Computed values

Calculations on CsHgInF6 (space group P312) with OFR2 yield an average volume per atom of 20.9 Å³/atom.
Calculations on BeMg3S2Se2 (space group R3m) with DFT-PBEsol yield an average volume per atom of 22.0 Å³/atom.
When unstrained Sr2In2O5 (Ima2) is measured, the volume is 15.46 Å³/atom (diffraction). With SevenNet-l3i5 (machine-learned potential), we obtain for brownmillerite-type Sr2In2O5 (+0.8% (100) biaxial strain) an average volume per atom of 16.3 Å³/atom.
With DFT-r2SCAN, we obtain for In2STe2 (space group Imm2) an average volume per atom of 34.0 Å³/atom.
With SG4, we obtain for Ge4SeTe3 (space group Cm) (-1.2% biaxial strain in the (001) plane) an average volume per atom of 24.2 Å³/atom.
Calculations on Mo5V (space group C2/m) with DFT-PBEsol yield an average volume per atom of 14.9 Å³/atom.
Calculations on Zn4SnGeO8 (space group C2/m) with SevenNet-l3i5+D3(BJ) (machine-learned potential) yield an average volume per atom of 11.3 Å³/atom.
With DFT-PBEsol, we obtain for Ca2YSe3 (space group P-3m1) an average volume per atom of 24.3 Å³/atom.